Within DFT (PBE), Co2SbAs5 in C2/m is found to have a cell volume per atom of 18.7 Å^3/atom.

monoclinic Zn3Rb2TeS3 in Cc was studied in r2SCAN+rVV10, where its cell volume per atom equals 25.8 Å^3/atom.

Within r2SCAN meta-GGA, orthorhombic Ni4Cs5O9 in Imm2 is found to have a cell volume per atom of 22.6 Å^3/atom.

tetragonal Rh4NaAs3 in P4/mmm was studied in r2SCAN meta-GGA, where its cell volume per atom equals 16.7 Å^3/atom.

rhombohedral GaYI6 in R3 was studied in r2SCAN+rVV10, where its cell volume per atom equals 39.0 Å^3/atom.

trigonal aluminum oxyfluoride in P-3 was studied in HSE06+D3, where its cell volume per atom equals 9.6 Å^3/atom.

Within r2SCAN meta-GGA, rhombohedral NbPSe3 in R-3 is found to have a cell volume per atom of 23.3 Å^3/atom.

Within r2SCAN meta-GGA, rhombohedral Mg3SeO6 in R3 is found to have a cell volume per atom of 9.8 Å^3/atom.

cubic RhZrMgLi in F-43m was studied in r2SCAN meta-GGA, where its cell volume per atom equals 16.8 Å^3/atom.

Within r2SCAN meta-GGA, monoclinic Ac2NiLaO6 in P2/m is found to have a cell volume per atom of 15.8 Å^3/atom.

Within r2SCAN+rVV10, monoclinic TaInCl6 in C2/c is found to have a cell volume per atom of 25.8 Å^3/atom.

Within r2SCAN+rVV10, monoclinic Cd2Cs6O5 in C2/m is found to have a cell volume per atom of 26.8 Å^3/atom.

Within r2SCAN meta-GGA, rhombohedral Co7Gd2 in R-3m is found to have a cell volume per atom of 14.5 Å^3/atom. Measurements on it find a volume of 14.70 Å³/atom (diffraction).

monoclinic LiNaKP in P21/m was studied in LAK, where its cell volume per atom equals 24.0 Å^3/atom.

Within r2SCAN+rVV10, orthorhombic Zn2AgPd3Te2 in Pmma is found to have a cell volume per atom of 18.0 Å^3/atom.

orthorhombic Ga6Fe4Mn2Sc in Immm was studied in r2SCAN meta-GGA, where its cell volume per atom equals 14.1 Å^3/atom.